## orthorhombic CsTlSnCl$_{5}$Br [Imm2]
SevenNet-0 (machine-learned potential) results
cell volume per atom: 34 Å^3/atom

## W2Cu [Fmmm]
LDA results
lowest optical phonon frequency at Γ (imaginary shown as negative): 81.38 1/cm

## rhombohedral NaMg$_{2}$Cd$_{2}$P$_{3}$ [R-3m]
PBEsol results
elastic-constant Debye temperature T$_{D}$: 320.4 K

## LaAuZn2Ga [Imm2]
r2SCAN results
cell volume per atom: 20 Å^3/atom

## trigonal MgZn$_{2}$SeTe$_{2}$ [P3m1], lattice parameters set to CdZn$_{2}$SeTe$_{2}$ values
TASK results
calculated direct gap E$_{g}$,dir: 2.104 eV

## tetragonal Ca$_{2}$AuMg [P4/mmm]
HSE06 results
elastic-constant Debye temperature T$_{D}$: 210.1 K

## tetragonal V$_{5}$RuGa$_{2}$ [P-4m2]
HSE06 results
calculated band gap E$_{g}$: 0.0 eV

## tetragonal Ba$_{2}$HfS$_{2}$Se$_{2}$ [I4/mmm], ε$_{biax}$ = +2.4% in the (001) plane, all other strains zero
HSE06 results
average nearest-neighbour interatomic distance: 2.787 Å
d$_{min}$(S–first shell): 2.539 Å
maximum first-shell bond length around sulfur: 2.539 Å

## monoclinic Ta$_{2}$NbCN$_{2}$ [Cm]
PBEsol+DMFT results
calculated band gap E$_{g}$: 0.0 eV

## zinc-blende AlN
r2SCAN results
cell volume per atom: 10 Å^3/atom
measured: AlN (P63mc): volume = 10.43 Å³/atom (diffraction)

## orthorhombic BaPtCdSn$_{2}$ [Imm2]
HSE06 results
calculated band gap E$_{g}$: 0.0 eV

## tetragonal LiSrSb [P4/nmm]
HSE06 results
lowest optical phonon frequency at Γ (imaginary shown as negative): 74.57 1/cm

## monoclinic ordered Ba$_{0.5}$Sr$_{0.25}$Ca$_{0.25}$S [P2/m], uniaxial strain ∥ [100]: +0.75%
r2SCAN results
calculated direct gap E$_{g}$,dir: 2.580 eV

## monoclinic MgCu$_{2}$SiSeTe$_{3}$ [Cm]
r2SCAN50 results
calculated direct gap E$_{g}$,dir: 3.899 eV

## TlHfS2Cl [P21/m]
r2SCAN results
cell volume per atom: 27 Å^3/atom

## Fr2TlInBr6 [Fm-3m]
PET-MAD-S 1.6+D3(BJ) (machine-learned potential) results
remark: without LO-TO splitting
top zone-centre optical mode: 171 1/cm